B33 HfPt: theory against experiment

Formation energy
- calculated, vdW-DF3-opt2: -1.142 eV/atom
- calculated, BLYP: -1.208 eV/atom
- calculated, DFT (PBEsol): -1.113 eV/atom
- calculated, revTPSS: -1.072 eV/atom
- calculated, r2SCAN+rVV10, corrected for spin-orbit coupling: -1.207 eV/atom
- calculated, DFT (PBE): -1.117 eV/atom
- calculated, vdW-DF-cx: -1.132 eV/atom
- calculated, HSE06, corrected for spin-orbit coupling: -1.259 eV/atom
- calculated, r2SCAN meta-GGA: -1.221 eV/atom
- calculated, HSE06 hybrid DFT: -1.278 eV/atom
- calculated, PET-MAD (a learned potential that was trained on r2SCAN), at its own relaxed structure and not DFT's: -1.221 eV/atom
- calculated, DFT-LDA: -1.128 eV/atom
- calculated, RPA, on the r2SCAN structure: -1.14 eV/atom
- calculated, RPBE: -1.114 eV/atom
- expt.: -226 kJ/mol, or -1.171 eV/atom (formation enthalpy, experimental value quoted from Gachon et al.)